According to SevenNet-0 (machine-learned potential), VZr7N8 [P-3m1] (remark: without LO-TO splitting) has a highest phonon wavenumber at q = 0 (without LO–TO splitting) of 485 1/cm. According to PBE, fluorite-type NiSi$_2$ (pressurized to 4 GPa) (remark: without LO-TO splitting) has a highest phonon wavenumber at q = 0 (without LO–TO splitting) of 330 1/cm. In the lab, unstrained MgSiO3 (R-3) shows a highest zone-centre phonon of 802 cm⁻¹ (powder, 293 K, Raman spectroscopy). According to PET-OMat-S (machine-learned potential), akimotoite (MgSiO$_3$) [No. 148] (+1% uniaxial strain parallel to [0001]) (remark: without LO-TO splitting) has a highest phonon wavenumber at q = 0 (without LO–TO splitting) of 754 1/cm. According to Stillinger-Weber (force field), a nanosheet of S1 Se1 W1 (remark: without LO-TO splitting) has a highest phonon wavenumber at q = 0 (without LO–TO splitting) of 483 1/cm. At the PBE+D3(BJ) level, Cd1 I4 Pb1 [No. 156] (biaxially strained by +1.2% in the (0001) plane) (remark: without LO-TO splitting) shows a highest phonon wavenumber at q = 0 (without LO–TO splitting) of 133 1/cm. At the MACE-MPA-0 (machine-learned potential) level, Co3 Pd3 Pt1 W1 [No. 115] (remark: without LO-TO splitting) shows a highest phonon wavenumber at q = 0 (without LO–TO splitting) of 211 1/cm. According to PBE, C1 Hg1 Ni3 [No. 221] (remark: without LO-TO splitting) has a highest phonon wavenumber at q = 0 (without LO–TO splitting) of 481 1/cm. According to LDA, Ga1 N2 Y1 [No. 156] (remark: without LO-TO splitting) has a highest phonon wavenumber at q = 0 (without LO–TO splitting) of 651 1/cm. According to PET-OMat-S (machine-learned potential), Al1 As1 N2 [No. 156] (remark: without LO-TO splitting) has a highest phonon wavenumber at q = 0 (without LO–TO splitting) of 832 1/cm. Measurements on unstrained CuInO2 (3-layer polytype, R-3m) find a highest zone-centre phonon of 678 cm⁻¹ (powder, Raman). At the PET-OMAD-S (machine-learned potential) level, 2H-CuInO2 [P63/mmc] (-3% biaxial strain in the (0001) plane) (remark: without LO-TO splitting) shows a highest phonon wavenumber at q = 0 (without LO–TO splitting) of 711 1/cm. At the PBE level, Hf1 Mo1 N2 [No. 187] (remark: without LO-TO splitting) shows a highest phonon wavenumber at q = 0 (without LO–TO splitting) of 529 1/cm. Experimentally, unstrained MgSiN2 (wurtzite-derived orthorhombic, Pna21) has a highest zone-centre phonon of 1026 cm⁻¹ (powder, Raman). According to PET-OMAD-S+D3(BJ) (machine-learned potential), chalcopyrite MgSiN$_2$ (+1% uniaxial strain parallel to [110]) (remark: without LO-TO splitting) has a highest phonon wavenumber at q = 0 (without LO–TO splitting) of 872 1/cm. At the SevenNet-l3i5 (machine-learned potential) level, Al1 C3 Hf2 W2 [No. 164] (remark: without LO-TO splitting) shows a highest phonon wavenumber at q = 0 (without LO–TO splitting) of 696 1/cm. According to PET-OMat-S (machine-learned potential), ordered Mg$_{1.5}$Zn$_{1.5}$As$_2$ [No. 111] (remark: without LO-TO splitting) has a highest phonon wavenumber at q = 0 (without LO–TO splitting) of 317 1/cm. According to Stillinger-Weber (force field), Cd2Hg2S3Te [P3m1] (remark: without LO-TO splitting) has a highest phonon wavenumber at q = 0 (without LO–TO splitting) of 354 1/cm. According to PBE, V2 W1 [No. 227] (remark: without LO-TO splitting) has a highest phonon wavenumber at q = 0 (without LO–TO splitting) of 447 1/cm. According to PET-OMat-S+D3(BJ) (machine-learned potential), ZrSn3S3Se5 [Pm] (remark: without LO-TO splitting) has a highest phonon wavenumber at q = 0 (without LO–TO splitting) of 313 1/cm. According to SevenNet-l3i5 (machine-learned potential), Cd1 H3 Zr1 [No. 63] (remark: without LO-TO splitting) has a highest phonon wavenumber at q = 0 (without LO–TO splitting) of 1709 1/cm. At the PBE level, ordered Li$_{0.5}$Na$_{0.5}$Cl$_{0.5}$Br$_{0.5}$ [No. 160] (biaxially strained by -1.5% in the (0001) plane) (remark: without LO-TO splitting) shows a highest phonon wavenumber at q = 0 (without LO–TO splitting) of 296 1/cm. According to LDA, Ge5 Si1 [No. 44] (uniaxially strained by -3% along [100], zero transverse strain) (remark: without LO-TO splitting) has a highest phonon wavenumber at q = 0 (without LO–TO splitting) of 410 1/cm. Experiment gives In1 N1 (F-43m) a highest zone-centre phonon of 457 cm⁻¹ (film, Raman scattering). At the PBEsol level, In1 N1 (+2.4% (0001) biaxial strain, out-of-plane dimension fixed) (remark: without LO-TO splitting) shows a highest phonon wavenumber at q = 0 (without LO–TO splitting) of 517 1/cm. When Si0.5Ge0.5 (diamond-type random alloy, Fd-3m) is measured, the highest zone-centre phonon is 490 cm⁻¹ (film, 300 K, Raman scattering). At the SevenNet-0 (machine-learned potential) level, zinc-blende Si$_{0.5}$Ge$_{0.5}$ [No. 216] (biaxially strained by -0.75% in the (001) plane) (remark: without LO-TO splitting) shows a highest phonon wavenumber at q = 0 (without LO–TO splitting) of 333 1/cm. According to PBE, Cl3 Hg1 Tl1 [No. 221] (remark: without LO-TO splitting) has a highest phonon wavenumber at q = 0 (without LO–TO splitting) of 216 1/cm. According to PBE+D3(BJ), In3 P1 Sb2 [No. 119] (+1.5% (001) biaxial strain, out-of-plane dimension fixed) (remark: without LO-TO splitting) has a highest phonon wavenumber at q = 0 (without LO–TO splitting) of 261 1/cm. In experiments on C (Fmmm), the highest zone-centre phonon is 1584 cm⁻¹ (nanostructure, Raman). At the GFN1-xTB (tight binding) level, C [No. 69] (shear strain of +4.5% between the [010] and [001] directions) (remark: without LO-TO splitting) shows a highest phonon wavenumber at q = 0 (without LO–TO splitting) of 1500 1/cm. Measurements on unstrained Ge (diamond, Fd-3m) find a highest zone-centre phonon of 300.6 cm⁻¹ (Raman). At the CHGNet 0.3.0 (machine-learned potential) level, 4H-Ge (biaxially strained by +1.5% in the (0001) plane) (remark: without LO-TO splitting) shows a highest phonon wavenumber at q = 0 (without LO–TO splitting) of 201 1/cm. At the PBE level, O5 Ta1 V1 [No. 31] (remark: without LO-TO splitting) shows a highest phonon wavenumber at q = 0 (without LO–TO splitting) of 959 1/cm. At the PBE level, Cs1 La1 S2 [No. 166] (biaxially strained by +2% in the (0001) plane) (remark: without LO-TO splitting) shows a highest phonon wavenumber at q = 0 (without LO–TO splitting) of 230 1/cm. At the PET-OMAD-S (machine-learned potential) level, As2 Mg3 [No. 164] (using the Mg$_3$Sb$_2$ cell parameters) (remark: without LO-TO splitting) shows a highest phonon wavenumber at q = 0 (without LO–TO splitting) of 225 1/cm. According to PBEsol, ordered Mg$_{0.5}$Zn$_{0.5}$Se [No. 160] (uniaxially strained by +3% along [0001], zero transverse strain) (remark: without LO-TO splitting) has a highest phonon wavenumber at q = 0 (without LO–TO splitting) of 277 1/cm. Measurements on unstrained Se (chain-structured selenium, P3121) find a highest zone-centre phonon of 236 cm⁻¹ (powder, Raman spectroscopy). At the PBE+D3(BJ) level, trigonal Se [P3221] (+1.6% biaxial strain in the (0001) plane) (remark: without LO-TO splitting) shows a highest phonon wavenumber at q = 0 (without LO–TO splitting) of 206 1/cm. According to PBE, Al1 Sn1 [No. 187] (-1.5% uniaxial strain parallel to [0001]) (remark: without LO-TO splitting) has a highest phonon wavenumber at q = 0 (without LO–TO splitting) of 225 1/cm.